Ni3Cu3In2 [Pmm2] | PET-OMat-S (machine-learned potential) | V/N 14 Å³/atom
ordered ScGa₀.₅Al₀.₅O₃ [P6̄m2], uniaxial [0001] strain of +0.8% | PBEsol | average strain perpendicular to the loading direction -0.233 %
Li₂TaSbO₆ [R3] | PW91 | theoretical smallest direct gap 3.371 eV
Co₉Cu [Amm2] | PBEsol | theoretical bandgap energy 0.0 eV
hexagonal gallium monophosphide | PBE | orientationally averaged effective hole mass (harmonic average) 0.242 m_0 [experimental value: GaP (F-43m): hole mass 0.6 m_e (single value)]
wurtzite boron nitride, uniaxial [11̄00] strain of +2.4% | GW (G0W0@PBEsol) | theoretical bandgap energy 6.7 eV [experimental value: unstrained BN (hexagonal, P63/mmc): band gap 6.4 eV (approximate)]
ordered Sb₂S₀.₅SeTe₁.₅, atomically thin sheet | WC (remark: doubtful) | IP 5.2 eV
ordered Ge₀.₂₅Si₀.₇₅ [P3m1] | GFN1-xTB (tight binding) | lowest zone-centre optic mode frequency (negative when imaginary) 76.76 cm^-1
ordered In₀.₄Sc₀.₆N [C2/m] | revPBE | conduction-band effective mass 0.56 m_0
ordered Na₀.₅Li₀.₅S [P3m1] | PBEsol+D3 | conduction-band effective mass 0.52 m_0
CaCu5-type lanthanum pentanickel | LDA | V/N 13 Å³/atom [experimental value: volume 14.42 Å³/atom (diffraction)]
double perovskite Ba₂ScNbO₆ [Fm3̄m], +1.6% biaxial strain parallel to (001) | PBEsol | strain energy E_s 6.631 meV/atom | avg. in-plane stress (+ = tension) 4.942 GPa